| compound | space group | case | experiment | theory | cell length a [Å] | unit-cell edge length c [Å] | ρ_calc [g cm⁻³] | average nearest-neighbour interatomic distance [Å] | shortest center-to-vertex distance in the Au coordination polyhedron [Å] | d_max from Au to its first coordination shell [Å] |
|---|---|---|---|---|---|---|---|---|---|---|
| LuAuGe | P63mc | +4.5% biaxial strain in the (0001) plane | unstrained LuAuGe (P63mc): a = 4.377, c = 7.117 Å (single crystal, 295 K, single-crystal X-ray diffraction) | PBEsol | 4.578 | 6.816 | 11.93 | 2.797 | 2.723 | 2.946 |